DFT results

Task: estimate the r²SCAN result for tetragonal Mg2Cd3Se2Te3 (100) (space group I-4m2) (d_slab = 6.7 Å).
Answer: electron affinity 3.73 eV

Q: What does DFT-LDA give for a neutral Ge vacancy defect (3-fold site) in a sheet of Ge2O3 (supercell size: 30 atoms, chemical potential limit: Ge-rich) (remark: doubtful: it includes the strain energy of another functional's geometry)?
A: The formation energy is 3.31 eV.

Task: estimate the HSE result for the (11-20) surface of Hf2ZnC (space group R-3m) (6.5 Å film).
Answer: density of states within about 0.2 eV of the Fermi level 0.525 states/eV per atom

Q: What does r²SCAN give for a neutral Zr-on-Sn antisite defect in cubic Ba2ZrSnO6 (space group Fm-3m) (40-atom cell, μ_i = μ_i(pure element))?
A: The formation energy is -5.39 eV.

Q: What does r²SCAN give for neutral O at an interstitial site in hexagonal La3Au2Ag3 (space group P-62m) (24-atom cell, μ_i = μ_i(pure element))?
A: The formation energy is -4.61 eV.

Task: estimate the MS0 result for In substituting for Si in scheelite-type zirconium silicate (1/10 substitution).
Answer: net spin moment of the cell 0.999 μB and largest spin moment on one atom 0.080 μB

Q: What does HSE give for a neutral Al-on-Ti antisite defect in tetragonal HfTiAl2 (space group P4/mmm) (32-atom cell, μ_i = μ_i(pure element)) (remark: doubtful: it includes the strain energy of another functional's geometry)?
A: The formation energy is -0.14 eV.

Task: estimate the DFT-LDA result for trigonal SrCaAu2Sn2 (11-20) (space group P-3m1) (d_slab = 7.2 Å) (remark: doubtful: it includes the strain energy of another functional's geometry).
Answer: surface energy 1.12 J/m²

Task: estimate the WC result for orthorhombic BaHg2 (110) (space group Imma) (d_slab = 8.6 Å).
Answer: surface energy 1.11 J/m²

Q: What does HSE give for pyrochlore lead pyrotantalate?
A: The lattice constant a is 10.71 Å, the density is 9.596 g/cm³, the mean distance to the nearest neighbour is 2.086 Å and the mean distance from Pb to its 2 nearest neighbours is 2.320 Å.

Q: What does PET-MAD-S 1.6 (machine-learned potential) give for trigonal Ba2Rh (space group P-3m1)?
A: The elastic constant C44 is 6.24 GPa, the Poisson's ratio (Hill average) is 0.249, the longitudinal speed of sound in a polycrystal is 2.050 km/s, the transverse speed of sound in a polycrystal is 1.185 km/s and the elastic Debye temperature is 114.0 K.

Measurements on Sb2SeTe2 (R-3m) find a band gap of 0.34 eV (296 K, optical transmission).
Q: What does HSE give for tetradymite-type Sb2SeTe2?
A: The theoretical widest gap near the Fermi level is 0.344 eV and the theoretical gap between filled and empty levels is 0.344 eV.

Q: What does GGA-PBEsol give for monoclinic ScIn3S6 (space group P21/m)?
A: The hole mass (harmonic mean over directions) is 1.255 m_e, the shear modulus (Hill average) is 28.12 GPa, the Young's modulus (Hill average) is 74.58 GPa, the Poisson's ratio (Hill average) is 0.326 and the longitudinal speed of sound in a polycrystal is 4.802 km/s.

Task: estimate the BLYP result for a (100)-oriented film of LaIrSn3 (film thickness ~10 Å, plane indexed on the ordered lattice, Ge replacing the outermost Sn atoms).
Answer: work function 3.45 eV

Q: What does GGA-PBEsol give for a neutral Co vacancy in Mo6CoPt (space group P4/mmm) (32-atom cell, from the pure elements)?
A: The formation energy is 2.76 eV.

As measured, CaSnO3 (R-3) has a band gap of 4.4 eV (powder, optical absorption).
Task: estimate the HSE result for CaSnO3 (space group R-3).
Answer: theoretical widest gap near the Fermi level 4.850 eV and theoretical gap between filled and empty levels 4.850 eV